* 15R-carborundum, pressurized to 5 GPa: GFN1-xTB (tight binding) volume 11.0 Å³/atom; vs experiment: SiC (P3m1) at ambient pressure: volume 10.34 Å³/atom (diffraction)
* Nb2TaMo3 (No. 99): HSE06 volume 16.5 Å³/atom
* Y2Ag2Se3S (No. 8), pressurized to 4 GPa: r²SCAN volume 23.3 Å³/atom
* Fe3IrN (No. 221): PBEsol volume 10.6 Å³/atom
* RuGeSi (P-62m): vdW-DF3-opt1 volume 14.7 Å³/atom
* In4GaAs4Sb (No. 119), biaxial ε_∥ = -0.75%, (001) plane: PBEsol volume 28.0 Å³/atom
* Ga2Al2AsSb3 (No. 160): HSE03 volume 27.8 Å³/atom
* quaternary Heusler MnCoNiSn (F-43m), -0.5% biaxial strain in the (001) plane: r²SCAN volume 13.7 Å³/atom
* Li2BeSi (No. 216): PBEsol volume 11.6 Å³/atom
* S (Cmcm): r2SCAN+D3(BJ) volume 23.9 Å³/atom; vs experiment: S (Fddd): volume 25.76 Å³/atom (298 K, diffraction)
* GaTaO4 (Cmmm), +1% uniaxial strain along [100]: rSCAN volume 11.0 Å³/atom
* AuCu (No. 12): HSE06 volume 14.8 Å³/atom; vs experiment: AuCu (P4/mmm): volume 14.39 Å³/atom (diffraction)
* L21 ZrPd2In: MS-B86bl volume 17.8 Å³/atom
* BaNbSbO6 (No. 8): MACE-MPA-0+D3(BJ) (machine-learned potential) volume 16.2 Å³/atom
* PbB2HfSe6 (No. 148): r²SCAN volume 25.3 Å³/atom
* ScTa3Ag4 (No. 107): SOGGA11 volume 18.8 Å³/atom